InBiTe (Pnma)
functional: PBE0
calculated largest gap near E<sub>F</sub>: 1.441 eV
calculated HOMO-LUMO energy gap ΔE<sub>HL</sub>: 1.441 eV

NaZr<sub>2</sub>TiF<sub>11</sub> (C2/m), point defect O<sub>F</sub> (site 1 of 5), 1 out of 22
functional: HSE
calculated largest gap near E<sub>F</sub>: 3.454 eV
calculated HOMO-LUMO energy gap ΔE<sub>HL</sub>: 0.088 eV
net spin magnetic moment per cell: 3 μ_B
largest atomic spin magnetic moment: 1.038 μ_B

In<sub>4</sub>Al<sub>2</sub>P<sub>3</sub>As<sub>3</sub> (P3m1), point defect As<sub>In</sub> (q = 0) (site 4 of 4), simulation box of 48 atoms
functional: HSE
calculated largest gap near E<sub>F</sub>: 0.622 eV
calculated HOMO-LUMO energy gap ΔE<sub>HL</sub>: 0.622 eV

InGa<sub>5</sub>P<sub>2</sub>As<sub>4</sub> (Pmm2), point defect Hg<sub>Ga</sub> (site 1 of 5), 1 out of 10
functional: mTASK
calculated largest gap near E<sub>F</sub>: 1.398 eV
calculated HOMO-LUMO energy gap ΔE<sub>HL</sub>: 0.000 eV

3R-LaCuO<sub>2</sub>, point defect Eu<sub>La</sub>, 6.25% Eu doping
functional: HSE
remark: doubtful
calculated largest gap near E<sub>F</sub>: 2.501 eV

Ag<sub>2</sub>HgI<sub>4</sub> (P-42m)
functional: HSE
calculated largest gap near E<sub>F</sub>: 2.165 eV
calculated HOMO-LUMO energy gap ΔE<sub>HL</sub>: 2.165 eV
experimental value: Ag2HgI4 (I-4): band gap 2.45 eV (nanostructure, diffuse reflectance)

K2NiF4-type Ca<sub>2</sub>SiO<sub>4</sub> (I4/mmm), point defect Ni<sub>Ca</sub>, 10% Ni doping
functional: r²SCAN
remark: doubtful
calculated largest gap near E<sub>F</sub>: 2.442 eV

beta-BeO
functional: GGA-PBEsol
calculated largest gap near E<sub>F</sub>: 7.051 eV
calculated HOMO-LUMO energy gap ΔE<sub>HL</sub>: 7.051 eV
experimental value: BeO (wurtzite, P63mc): band gap 10.6 eV

cubic SrTiO<sub>3</sub>, point defect Mg<sub>Ti</sub>, 1 out of 7
functional: HSE
calculated largest gap near E<sub>F</sub>: 3.369 eV
calculated HOMO-LUMO energy gap ΔE<sub>HL</sub>: 0.000 eV
net spin magnetic moment per cell: 1.995 μ_B
largest atomic spin magnetic moment: 0.116 μ_B
experimental value: undoped SrTiO3 (Pm-3m): band gap 3.2 eV (powder, photoelectrochemical photocurrent spectrum)

Li4HF3 (Pm-3m), neutral H vacancy, 32-atom cell
functional: GW (G₀W₀@r²SCAN)
remark: doubtful
calculated largest gap near E<sub>F</sub>: 4.510 eV

MgTl2ZnF6 (P4/mmm), In substituting for Tl, 25% In
functional: HSE
calculated largest gap near E<sub>F</sub>: 3.812 eV
calculated HOMO-LUMO energy gap ΔE<sub>HL</sub>: 3.812 eV

MnIn2GeO6 (R3), neutral In-on-Mn antisite, 40-atom cell
functional: HSE
remark: doubtful: the moment doesn't fit the electron count, so bands are partly filled on this k-mesh
calculated largest gap near E<sub>F</sub>: 1.389 eV
calculated HOMO-LUMO energy gap ΔE<sub>HL</sub>: 0.000 eV
net spin magnetic moment per cell: 15 μ_B
largest atomic spin magnetic moment: 4.328 μ_B

β-GaSe (P63/mmc), Ag substituting for Se, 1 in 16
functional: HSE06+D3(BJ)
remark: doubtful
calculated largest gap near E<sub>F</sub>: 0.628 eV
net spin magnetic moment per cell: 0.500 μ_B
largest atomic spin magnetic moment: 0.045 μ_B
experimental value: undoped GaSe (P63/mmc): band gap 2.0 eV

ilmenite-type ZnTiO3 (R-3), Ga substituting for Zn, 1 in 8
functional: HSE
remark: doubtful: the k-mesh, or the interpolation on it, may be too coarse
calculated largest gap near E<sub>F</sub>: 4.245 eV
calculated HOMO-LUMO energy gap ΔE<sub>HL</sub>: 0.182 eV
experimental value: undoped ZnTiO3 (R-3): band gap 3.1 eV

Cd<sub>4</sub>HgS<sub>4</sub>Se (P1)
functional: LDA
calculated largest gap near E<sub>F</sub>: 0.253 eV
calculated HOMO-LUMO energy gap ΔE<sub>HL</sub>: 0.253 eV

Na2SrSnI6 (R3), Hg substituting for Na (site 2 of 2), 1 in 6
functional: HISS
calculated largest gap near E<sub>F</sub>: 1.744 eV
calculated HOMO-LUMO energy gap ΔE<sub>HL</sub>: 0.855 eV
net spin magnetic moment per cell: 1 μ_B
largest atomic spin magnetic moment: 0.463 μ_B

Ge3Si (Pmma)
functional: optPBE-vdW
calculated largest gap near E<sub>F</sub>: 0.293 eV
calculated HOMO-LUMO energy gap ΔE<sub>HL</sub>: 0.293 eV

gamma-CuMoO<sub>4</sub>, point defect Fe<sub>Cu</sub> (site 1 of 3), 1 out of 6
functional: HSE
remark: doubtful: the run may have ended in a false, metastable or unconverged electronic or spin state
calculated largest gap near E<sub>F</sub>: 1.596 eV
calculated HOMO-LUMO energy gap ΔE<sub>HL</sub>: 0.489 eV
net spin magnetic moment per cell: 5 μ_B

Pb2CdSSe2 (I4mm), neutral S-on-Cd antisite, 30-atom cell
functional: HSE
calculated largest gap near E<sub>F</sub>: 1.027 eV
calculated HOMO-LUMO energy gap ΔE<sub>HL</sub>: 0.000 eV

Ni2Mo3O8 (P63mc), Au substituting for Ni (6-fold site), 1 in 4
functional: B1WC
remark: doubtful: the moment doesn't fit the electron count, so bands are partly filled on this k-mesh
calculated largest gap near E<sub>F</sub>: 0.500 eV
calculated HOMO-LUMO energy gap ΔE<sub>HL</sub>: 0.000 eV
net spin magnetic moment per cell: 6.778 μ_B
largest atomic spin magnetic moment: 1.687 μ_B
experimental value: undoped Ni2Mo3O8 (polar hexagonal A2Mo3O8 (kamiokite type), P63mc): band gap 1.7 eV (single crystal, optical transmittance)

Cu<sub>2</sub>HgSiS<sub>3</sub>Te (Cm), point defect Sb<sub>Hg</sub>, 1 out of 4
functional: HSE
calculated largest gap near E<sub>F</sub>: 0.601 eV
calculated HOMO-LUMO energy gap ΔE<sub>HL</sub>: 0.000 eV

MgZnSiO<sub>4</sub> (C2/m), point defect V<sub>Si</sub> (q = 0), simulation box of 28 atoms
functional: r²SCANh
calculated largest gap near E<sub>F</sub>: 2.595 eV
calculated HOMO-LUMO energy gap ΔE<sub>HL</sub>: 0.905 eV
net spin magnetic moment per cell: 4 μ_B
largest atomic spin magnetic moment: 0.861 μ_B

reidite (ZrSiO<sub>4</sub>), point defect Ru<sub>Zr</sub>, 1 out of 4
functional: HSE
remark: doubtful
calculated largest gap near E<sub>F</sub>: 2.178 eV
experimental value: undoped ZrSiO4 (I41/amd): band gap 7.1 eV (estimate from synchrotron-excited luminescence spectra)

In<sub>6</sub>P<sub>5</sub>As (Pm)
functional: r²SCAN
calculated largest gap near E<sub>F</sub>: 0.826 eV
calculated HOMO-LUMO energy gap ΔE<sub>HL</sub>: 0.826 eV

YScN<sub>2</sub> (P2/m)
functional: r²SCAN
calculated largest gap near E<sub>F</sub>: 0.445 eV
calculated HOMO-LUMO energy gap ΔE<sub>HL</sub>: 0.445 eV

GaP (P42/mnm), As substituting for P, 1 in 16
functional: CAM-B3LYP
calculated largest gap near E<sub>F</sub>: 4.347 eV
calculated HOMO-LUMO energy gap ΔE<sub>HL</sub>: 4.347 eV
experimental value: undoped GaP (F-43m): band gap 2.26 eV (300 K)

GaAlAs<sub>2</sub> (Pm)
functional: HSE
calculated largest gap near E<sub>F</sub>: 2.022 eV
calculated HOMO-LUMO energy gap ΔE<sub>HL</sub>: 2.022 eV

BiSb<sub>2</sub>GaSe<sub>6</sub>, point defect Zn<sub>Ga</sub> in a sheet, 1 out of 4
functional: HSE
calculated largest gap near E<sub>F</sub>: 1.043 eV
calculated HOMO-LUMO energy gap ΔE<sub>HL</sub>: 0.000 eV

Ba2TiO4 (P21/c), Hf substituting for Ti, 1 in 4
functional: DD-PBE0
calculated largest gap near E<sub>F</sub>: 6.568 eV
calculated HOMO-LUMO energy gap ΔE<sub>HL</sub>: 6.568 eV

CsCr5S8 (C2/m), neutral He interstitial, 28-atom cell
functional: HSE
remark: not the ground state
calculated largest gap near E<sub>F</sub>: 1.699 eV
calculated HOMO-LUMO energy gap ΔE<sub>HL</sub>: 1.699 eV
net spin magnetic moment per cell: 30 μ_B
largest atomic spin magnetic moment: 3.005 μ_B

cesium rubidium silver antimonide CsRbAgSb (P2₁/m, No. 11), potassium-for-rubidium substitution, 1 in 8
functional: HSE
calculated largest gap near E<sub>F</sub>: 1.735 eV
calculated HOMO-LUMO energy gap ΔE<sub>HL</sub>: 1.735 eV

Cd<sub>7</sub>ZnS<sub>6</sub>Se<sub>2</sub> (P3m1)
functional: HSE
calculated largest gap near E<sub>F</sub>: 1.752 eV
calculated HOMO-LUMO energy gap ΔE<sub>HL</sub>: 1.752 eV